PET-OMat-S (machine-learned potential) gives rhombohedral BaTiO3 (R3m) (-2% uniaxial strain along [0001]) an E(ε) − E(0) of 3.459 meV atom⁻¹ and a uniaxial stress (tension positive) of -4.185 GPa.
r2SCAN predicts that PdFeZn₂ (P4/mmm) (lattice parameters set to PdPtZn₂ values) has a net spin moment of 0.71 μB per atom.
HSE06@PBE predicts that La₂BiAlO₆ (P6̄m2) has a calculated electronic band gap of 3.21 eV.
GW (G₀W₀@PBE) predicts that rock-salt MgO (-1.5% uniaxial strain parallel to [111]) has a calculated electronic band gap of 6.87 eV. In experiments on unstrained MgO (rock salt, Fm-3m), the band gap is 7.83 eV.